Computed values

1. ScGaO₃ [Cm, #8]: MACE-MPA-0+D3(BJ) (machine-learned potential) volume per atom 11.4 A^3/atom
2. PbCrO₄ [Cmmm, #65]: MACE-MPA-0 (machine-learned potential) volume per atom 12.2 A^3/atom [expt.: PbCrO4 (P21/c): volume 14.67 Å³/atom (diffraction)]